Simulation summary

crystal, space group, case, method, remark, result, measured
Ca2AuGa3, Cm, -0.8% uniaxial strain along [001], HSE, -, density of states within about 0.2 eV of the Fermi energy 0.313 states/eV per atom; energy difference ΔE with respect to the unstrained lattice 0.327 meV per atom; uniaxial stress (tension positive) -0.687 GPa, -
B2AsP, P-4m2, -, DFT-LDA, -, volume per atom 12.2 Å³ per atom, -
trigonal SrMn2Bi2, P-3m1, -, r²SCAN, not the ground state; without LO-TO splitting, maximum zone-center phonon frequency (no LO-TO splitting) 165 cm^-1, -
cubic spinel cadmium indate, -, ε_biax = +2% in the (110) plane, r²SCAN, -, static ε_r 10.9, -
orthorhombic MgRuO4, Pnc2, ε_biax = +0.8% in the (001) plane, r²SCAN, without LO-TO splitting, maximum zone-center phonon frequency (no LO-TO splitting) 716 cm^-1, -
orthorhombic silicon carbide, I212121, -, DFT-LDA, -, volume per atom 10.6 Å³ per atom, SiC (R3m): volume = 10.33 Å³/atom (diffraction)
rhombohedral Cs2AgCl, R3m, -, GGA-PBEsol, without LO-TO splitting, maximum zone-center phonon frequency (no LO-TO splitting) 111 cm^-1, -
hexagonal K2HfH6, P-62m, "biaxially strained by +1.5% in the (0001) plane, cell otherwise fixed", HSE06+BSE, -, binding energy of the first direct exciton 1.081 eV; lowest bright exciton energy 4.136 eV; index of refraction n at a wavelength of 589 nm accounting for electron-hole attraction 2.158, -
CsLiSeO4, F-43m, -, AM05, -, volume per atom 19.9 Å³ per atom, -
hexagonal Nb4C2SiSn, P-6m2, -, GGA-PBEsol, -, volume per atom 14.6 Å³ per atom, -
monoclinic Hf4ZrTiN4, P2/m, -, rev-vdW-DF2, -, calculated E_g 0.00 eV, -
cubic W3Rh, Pm-3m, at the lattice parameters of W3Ag, HISS, -, calculated E_g 0.00 eV, -
tetragonal Ti3NbMoAl3, P4mm, -, GGA-PBEsol, -, density of states within about 0.2 eV of the Fermi energy 1.121 states/eV per atom, -
tetragonal TiNb2Ru5Al2, P4/mmm, -, MACE-MPA-0 (machine-learned potential), -, "single-crystal elastic constant C44 86.01 GPa; ν (Hill average) 0.316; speed of sound (longitudinal, polycrystalline) 6.151 km s⁻¹; speed of sound (shear waves, polycrystal) 3.190 km s⁻¹; Debye temperature from elastic constants 433.0 K", -
tetragonal Si5C, I-4m2, ε_biax = +1.5% in the (001) plane, PET-OMAD-S (machine-learned potential), -, energy difference ΔE with respect to the unstrained lattice 3.964 meV per atom; average in-plane stress (σ_xx + σ_yy)/2 (tensile > 0) 2.526 GPa, -
cubic lithium oxide, Fm-3m, -, G0W0+BSE, -, index of refraction n at a wavelength of 589 nm accounting for electron-hole attraction 1.715, "refractive index = 1.644 (at 589 nm, handbook value)"